ThBrCl (P21/m), S substituting for Br, 1 in 8 by rVV10 → electronic density of states near the Fermi level (within about 0.4 eV) 0.531 states/eV per atom
NbMo (Pm3̄m), (110) facet, 11.3-Å-thick slab by DFT-r2SCAN → workfunction 4.48 eV
Y2RuNi (Fm-3m), neutral Ni vacancy, 32-atom cell, from the pure elements by DFT-HSE06 (remark: doubtful: it includes the strain energy of another functional's geometry) → formation energy 0.83 eV
MgCN2 (R-3m), (11-20) surface, 4.9 Å film by PET-OMat-S (machine-learned potential) → surface energy 0.75 J/m²
Sc₁₇GaB₃₆ (R3̄m) by BEEF-vdW → electronic density of states near the Fermi level (within about 0.4 eV) 0.284 states/eV per atom
ZrNb₂CN₂ (P3̄m1), (101̄0) facet, 5.5-Å-thick slab by TM (remark: doubtful: it includes the strain energy of another functional's geometry) → surface energy 2.76 J/m²
CoGe (Pnma), (100) surface, 5.4 Å film by PBEsol+DMFT → computed VBM–CBM gap 0.00 eV [experimental value: bulk CoGe (P213): band gap 0 eV (metallic, no gap)]
In₂GaN₃ (P31m), neutral vacancy on the gallium sublattice (VGa), supercell of 36 atoms by TPSS → total spin moment m_s of the cell 3 Bohr magnetons, largest on-site spin moment 0.494 Bohr magnetons
CrRu2 (Pnma), (010) surface, 6.0 Å film by DFT-PBEsol → electronic density of states near the Fermi level (within about 0.2 eV) 1.259 states/eV per atom, spin polarization near the Fermi level 2.89 %, largest on-site spin moment 1.677 Bohr magnetons
CaMgYZn (F4̄3m) by AM05 (remark: doubtful: it includes the strain energy of another functional's geometry) → enthalpy of formation -0.09 eV atom⁻¹
SrMn₂Ge₂ (Fmmm) by AM05 (remark: doubtful: it relaxed to a cell whose proportions differ from the given one's by over 8%) → average volume per atom 18.1 Å³/atom
Sn₂Pt₂S₃Se₅ (P3m1), iron atom occupying a platinum lattice site (FePt) (next to 6 Se), 1 out of 6 by DFT (LDA) → electronic density of states near the Fermi level (within about 0.4 eV) 0.273 states/eV per atom, spin polarization near the Fermi level -29.47 %, total spin moment m_s of the cell 1.847 Bohr magnetons, largest on-site spin moment 1.762 Bohr magnetons